Simulation summary

Calculations on CaFe2P2 in I4/mmm with GGA-PBEsol yield a bulk modulus of 113 GPa.
With r²SCAN+rVV10, we obtain for Ag16Sn7WTe16Se8 in Pm a bulk modulus of 42 GPa.
With r²SCAN, we obtain for BaTe3 in P-421m a bulk modulus of 26 GPa.
Calculations on CaGeN in P4/nmm with r²SCAN yield a bulk modulus of 89 GPa.
With r²SCAN, we obtain for Zr4AlC2 in Cmcm a bulk modulus of 152 GPa.
With r²SCAN+U, we obtain for α-Fe2O3 in R-3c a bulk modulus of 215 GPa. Measurements on it find a bulk modulus of 228 GPa (haematite, 298 K, K' fixed at 4.0).
With GGA-PBEsol, we obtain for ScNi in Pm-3m a bulk modulus of 120 GPa.
With r²SCAN, we obtain for Bi8In4CrNb3O28 in P1 a bulk modulus of 84 GPa.
With r²SCAN, we obtain for Zr7Ta8WC16 in P-1 a bulk modulus of 290 GPa.
Calculations on Ni5Ir in C2/m with r²SCAN+rVV10 yield a bulk modulus of 245 GPa.
With r²SCAN, we obtain for Pr2O2Te in I4/mmm a bulk modulus of 76 GPa.
Calculations on Pd4GaSi in Pmc21 with r²SCAN yield a bulk modulus of 165 GPa.
Calculations on Lu7FeW8O32 in P1 with r²SCAN+U yield a bulk modulus of 154 GPa.
Calculations on Ba2CdO3 in C2/c with r²SCAN yield a bulk modulus of 66 GPa.
With r²SCAN+rVV10, we obtain for CaZrN2 in R-3m a bulk modulus of 179 GPa.
Calculations on orthorhombic BaSi2 with r²SCAN+rVV10 yield a bulk modulus of 36 GPa. Experiment gives it a bulk modulus of 27.94 GPa (powder, high-pressure X-ray diffraction).